Computed values

Calculations on the (11-20) surface of YLuSe2F2 (space group R-3m) (6.1 Å film) with HSE06 hybrid DFT yield a calculated E<sub>g</sub> (direct) of 2.970 eV. As measured, O2Sn (Pbcn) has a band gap of 3.74 eV (film, optical transmission). With HSE06 hybrid DFT, we obtain for alpha-PbO2-type O<sub>2</sub>Sn a calculated E<sub>g</sub> (direct) of 2.544 eV. Calculations on the BrClK<sub>2</sub> (110) surface (space group No. 123) (film thickness 9.8 Å) with HSE06@PBE yield a calculated E<sub>g</sub> (direct) of 5.716 eV. With HSEsol, we obtain for the CuPt-ordered AsIn<sub>2</sub>P (11-20) surface (space group No. 160) (film thickness 8.6 Å) a calculated E<sub>g</sub> (direct) of 1.596 eV. With HSE06@PBE, we obtain for F<sub>2</sub>NaTl (space group No. 166) a calculated E<sub>g</sub> (direct) of 3.720 eV. Calculations on the BC<sub>2</sub>N (110) surface (space group No. 17) (film thickness 10.2 Å) with HSE06@PBE yield a calculated E<sub>g</sub> (direct) of 1.225 eV. With DFT (PBEsol), we obtain for the GeSc<sub>2</sub>Te<sub>4</sub> (100) surface (space group No. 119) (film thickness 8.9 Å) a calculated E<sub>g</sub> (direct) of 0.705 eV. As measured, bulk CdTe (zincblende, F-43m) has a band gap of 1.43 eV (298 K). With HSE06@PBE, we obtain for the sphalerite-type CdTe (110) surface (film thickness 11.5 Å) a calculated E<sub>g</sub> (direct) of 2.014 eV. Calculations on a 2D sheet of Sb<sub>2</sub>Se<sub>2</sub>Te (space group No. 160) (3 ML) with rev-vdW-DF2 (remark: doubtful: the gap is so narrow that the bands may be crossed or inverted) yield a calculated E<sub>g</sub> (direct) of 0.129 eV. With HSE06 hybrid DFT, we obtain for the NbPS<sub>4</sub> (100) surface (space group No. 82) (film thickness 8.4 Å) (remark: doubtful: the cells may differ in a second way, such as a distortion that only some of them made, so their differences needn't come from the stated change) a calculated E<sub>g</sub> (direct) of 1.142 eV. With HSE06 hybrid DFT, we obtain for the Ag<sub>2</sub>O<sub>4</sub>SnZn (010) surface (space group No. 12) (film thickness 8.0 Å) (remark: doubtful: the step to a band edge, which was taken from another method's bands, may not hold here) a calculated E<sub>g</sub> (direct) of 1.039 eV. Calculations on the CN<sub>4</sub>Si<sub>2</sub> (100) surface (space group No. 41) (film thickness 11.0 Å) with DFT-LDA yield a calculated E<sub>g</sub> (direct) of 3.623 eV. Experimentally, bulk HfO2 (phase not stated) has a smallest direct gap of 5.9 eV. With revPBE, we obtain for the t-HfO<sub>2</sub> (100) surface (film thickness 10.7 Å) a calculated E<sub>g</sub> (direct) of 3.860 eV. When bulk Al2O3 (α (sapphire), R-3c) is measured, the band gap is 8.8 eV. Calculations on the (110) surface of θ-Al2O3 (space group C2/m) (8.6 Å film) with HSE06@PBE yield a calculated E<sub>g</sub> (direct) of 5.008 eV. With r2SCAN meta-GGA, we obtain for the C<sub>2</sub>Si<sub>5</sub>Sn (010) surface (space group No. 8) (film thickness 3.6 Å) a calculated E<sub>g</sub> (direct) of 1.166 eV. In the lab, ZnSe0.5Te0.5 (alloy, F-43m) shows a band gap of 2.12 eV. With DFT (PBE), we obtain for Zn2SeTe (space group R3m) a calculated E<sub>g</sub> (direct) of 0.477 eV. In the lab, GaAs (F-43m) shows a band gap of 1.42 eV (300 K). With GLLB-SC, we obtain for zinc-blende GaAs (space group F-43m) a calculated E<sub>g</sub> (direct) of 0.575 eV. Calculations on LiZnSb (space group P63mc) with DFT-LDA yield a calculated E<sub>g</sub> (direct) of 0.445 eV. Calculations on the S<sub>2</sub>Sc<sub>2</sub>Se (100) surface (space group No. 119) (film thickness 3.8 Å) with DFT-LDA yield a calculated E<sub>g</sub> (direct) of 1.430 eV. In the lab, MoO3 (orthorhombic alpha-MoO3, Pnma) shows a smallest direct gap of 3.2 eV (nanostructure, diffuse reflectance spectroscopy). Calculations on a 2D sheet of α-MoO<sub>3</sub> (space group No. 62) (2 ML) with GLLB-SC yield a calculated E<sub>g</sub> (direct) of 4.040 eV. Calculations on ilmenite-type BiNaO<sub>3</sub> with HSE06 hybrid DFT yield a calculated E<sub>g</sub> (direct) of 2.736 eV. With HSE06@PBE, we obtain for a sheet of Ga2SeS (space group C2/m) (1 layer) a calculated E<sub>g</sub> (direct) of 3.175 eV. Calculations on the Si<sub>2</sub>Sn (100) surface (space group No. 119) (H-terminated 4.1 Å slab) with PBE0@PBE yield a calculated E<sub>g</sub> (direct) of 2.780 eV. With HSE06 hybrid DFT, we obtain for the AlAsInSb (11-20) surface (space group No. 156) (film thickness 13.0 Å) a calculated E<sub>g</sub> (direct) of 1.442 eV. Calculations on Ge<sub>2</sub>N<sub>4</sub>Si (space group No. 11) with PBE+D3 yield a calculated E<sub>g</sub> (direct) of 3.113 eV. Measurements on bulk InN (P63mc) find a band gap of 0.7 eV (300 K, direct). Calculations on the wurtzite InN (10-10) surface (space group No. 186) (film thickness 6.1 Å) with PBE+D3 yield a calculated E<sub>g</sub> (direct) of 0.784 eV. With HSE06@PBE, we obtain for AlGaSb<sub>2</sub> (space group No. 26) a calculated E<sub>g</sub> (direct) of 0.952 eV. In the lab, bulk GeSe (Pnma) shows a smallest direct gap of 1.15 eV (single crystal, room-temperature absorption). Calculations on the rhombohedral GeSe (11-20) surface (space group No. 160) (film thickness 21.5 Å) with HSE06@PBE yield a calculated E<sub>g</sub> (direct) of 0.672 eV. Calculations on the (11-20) surface of MgCdTe2 (space group P3m1) (4.6 Å film) with HSE06@PBE yield a calculated E<sub>g</sub> (direct) of 3.326 eV. With HSE06@PBE, we obtain for the F<sub>3</sub>Lu (10-10) surface (space group No. 164) (film thickness 6.7 Å) a calculated E<sub>g</sub> (direct) of 9.678 eV. Calculations on the GeSnTe<sub>2</sub> (010) surface (space group No. 8) (film thickness 8.6 Å) with HSE06 hybrid DFT yield a calculated E<sub>g</sub> (direct) of 0.928 eV. Calculations on the O<sub>6</sub>PbSrTiZr (100) surface (space group No. 82) (film thickness 8.6 Å) with r2SCAN meta-GGA yield a calculated E<sub>g</sub> (direct) of 2.899 eV.